First-principles data

Q: What does r2SCAN linear response, mean field give for Sr₂FeO₃F (P4/nmm)?
A: The T_N^MFA (linear response) is 887 K.

Q: What does HSE06 hybrid DFT give for Al2Si3O8(OH)2·H2O (P1)?
A: The calculated band gap is 7.2 eV.

Q: What does r2SCAN meta-GGA give for LiBS₂O₈ (P4̄)?
A: The calculated band gap is 7.5 eV.

Task: estimate the r2SCAN+rVV10 result for Ra5SnSbI3 (Cm).
Answer: crystal density 5.91 g cm⁻³, energy relative to competing phases 21 meV per atom and cohesive energy of the solid 3.31 eV/atom

Q: What does r2SCAN+U give for orthorhombic Li₂FeCl₄ (Imma)?
A: The formation energy per atom is -1.7 eV/atom.

Q: What does r2SCAN+rVV10 give for tetragonal TlSe?
A: The calculated smallest direct band-gap energy E_g,dir is 0.81 eV.
When TlSe (I4/mcm) is measured, the smallest direct gap is 0.99 eV (in the basal plane, polarised optical measurement).

Q: What does DFT (PBE) give for IrSiO₄ (P4̄2₁m)?
A: The bulk modulus B is 266 GPa.

Task: estimate the r2SCAN meta-GGA result for CeNi₅Sb₃ (Cmcm) (remark: the magnetic order is undecided).
Answer: maximum magnetic moment on an individual atom 1.09 μ_B, volume magnetization μ_0M 0.10 T, absolute value of the spin polarization at E_F 6 % and lowest energy among non-FM spin configurations, referenced to FM 1 meV per magnetic atom